Computed values

Q: What does GGA-PBE give for hexagonal BeUSi in P6_3/mmc?
A: The average volume per atom is 16.8 Å3/atom.

Q: What does r²SCAN give for TaRuGe in Pnma?
A: The average volume per atom is 15.3 Å3/atom.

Task: estimate the r2SCAN+rVV10 result for cubic lead(II) bromide (PbBr2) in Fm-3m.
Answer: average volume per atom 32.6 Å3/atom
When PbBr2 (Pnma) is measured, the volume is 30.34 Å³/atom (diffraction).

Q: What does r²SCAN give for Li4Ta4S11 in C2/m?
A: The average volume per atom is 19.6 Å3/atom.

Task: estimate the r²SCAN result for ScRhGe in Pnma.
Answer: average volume per atom 16.6 Å3/atom

Task: estimate the r2SCAN+U result for triclinic Fe3Li5F12 in P1.
Answer: average volume per atom 10.3 Å3/atom

Task: estimate the r2SCAN+rVV10 result for rhombohedral Zn3PtNiGd in R3m.
Answer: average volume per atom 15.0 Å3/atom

Task: estimate the r2SCAN+rVV10 result for orthorhombic Ag2KBS3 in Cmc2_1.
Answer: average volume per atom 20.1 Å3/atom